DFT results

1. Si3C2Ge (Imm2): r2SCAN+rVV10 density of states within about 0.2 eV of the Fermi energy 0.124 states/eV per atom
2. CSi (P3m1, trigonal): PET-OMAD-S (machine-learned potential) energy difference ΔE with respect to the wurtzite phase -3.59 meV per atom
3. BiSbSe3 (Cc): revPBE average electron effective mass 0.25 m_e
4. I6K4Pb (Pbam, orthorhombic): LAK theoretical electronic band gap 3.7 eV
5. AlB3N2P2 (P3m1, trigonal), at 0.5 GPa: GFN1-xTB (tight binding) cell volume per atom 10 Å^3/atom
6. CaH2O2, 2D form: PBEsol (remark: doubtful) theoretical lowest direct band-gap energy E_dir 4.392 eV
7. Li2WO4 (Fd-3m): PBEsol (remark: doubtful: it includes the strain energy of another functional's geometry) formation enthalpy -2.3 eV/atom [experimental value: Li2WO4 (hexagonal, R-3): formation enthalpy = -1603.7 kJ/mol (298 K)]
8. ZnPbSn2O6 (Cm): PW91 average electron effective mass 0.43 m_e
9. HfZr3O8 (C222), +2.25% biaxial strain in the (001) plane, other dimensions held: PBE average distance from each atom to its closest neighbor 2.110 Å, shortest Hf–neighbor distance in the first coordination shell 2.105 Å, longest center-to-vertex distance in the Hf coordination polyhedron 2.177 Å
10. tetragonal BiIO (P4/nmm, tetragonal): LDA theoretical electronic band gap 1.5 eV [experimental value: band gap = 1.73 eV]
11. Pb2SeTe (R-3m, rhombohedral): PET-OMAD-S (machine-learned potential) (remark: without LO-TO splitting) highest Γ-point phonon frequency 117 cm^-1
12. Janus SnSSe (P3m1), at 2 GPa: PBE+D3(BJ) (remark: doubtful) relative permittivity εr (electronic contribution, averaged over directions) 11.66
13. Mo2Pt2Se5Te3 (P3m1, trigonal): r2SCAN+rVV10 density of states within about 0.4 eV of the Fermi energy 0.390 states/eV per atom
14. alpha-GaO4P: HSE06@PBE theoretical lowest direct band-gap energy E_dir 6.446 eV [experimental value: band gap = 7.1 eV]
15. Hf5N6Zr (C2/m, monoclinic), -1% biaxial strain in the (001) plane: PBEsol longest center-to-vertex distance in the Zr coordination polyhedron 2.279 Å, out-of-plane strain normal to (001) 0.861 %
16. Al7BaGeSr (P4mm, tetragonal), +3% biaxial strain in the (001) plane: PW91 theoretical electronic band gap 0.0 eV